Computed values

formula & space group & system & functional & result & lab value \\
\hline
La3Se4 & #220 & - & r2SCAN+rVV10 & volume 27 Å^3/atom & volume = 26.56 Å³/atom (diffraction) \\
Ba3Al3N5 & #2 & - & r2SCAN, harmonic & lowest zone-center optical phonon frequency from r2SCAN (imaginary modes shown as negative) 59 cm⁻¹; max. phonon frequency at q = 0 (r2SCAN, without NAC) 742 cm⁻¹; DFT (r2SCAN) frequency of the lowest-lying period-doubling lattice mode (imaginary taken as negative) 40 cm⁻¹; max. imag. phonon freq. (r2SCAN, listed as negative, 0 if none) 0 cm⁻¹; maximum phonon frequency (r2SCAN) 765 cm⁻¹; r2SCAN phonon frequency averaged over all modes 349 cm⁻¹ & - \\
olivine-type Mn2SiS4 & #62 & - & r²SCAN & G 31 GPa; E 80 GPa & - \\
LiV4O10 & #2 & - & r2SCAN+U & ρ 3.30 g cm⁻³; energy relative to competing phases 28 meV atom⁻¹ & - \\
Sn2OF2 & #12 & - & HSE & computed band gap 3.1 eV & - \\
BaPt3Ga2 & #191 & - & r²SCAN & volume 19 Å^3/atom & - \\
Ca3Ti2O7 & Cmc21 & Fe on Ti's site & the study of a defect (r2SCAN, against HSE06's band edges) & formation energy of the defect with the Fermi level at mid-gap, under growth conditions that favour it 0.36 eV & - \\
ordered BeSn0.5Ge0.5As2 & #82 & - & G0W0@r2SCAN (with r2SCAN's spin-orbit coupling added) & computed minimum direct band gap (G0W0+SOC) 1.70 eV; computed offset of the smallest direct gap above the band gap in G0W0 with SOC 0.29 eV & - \\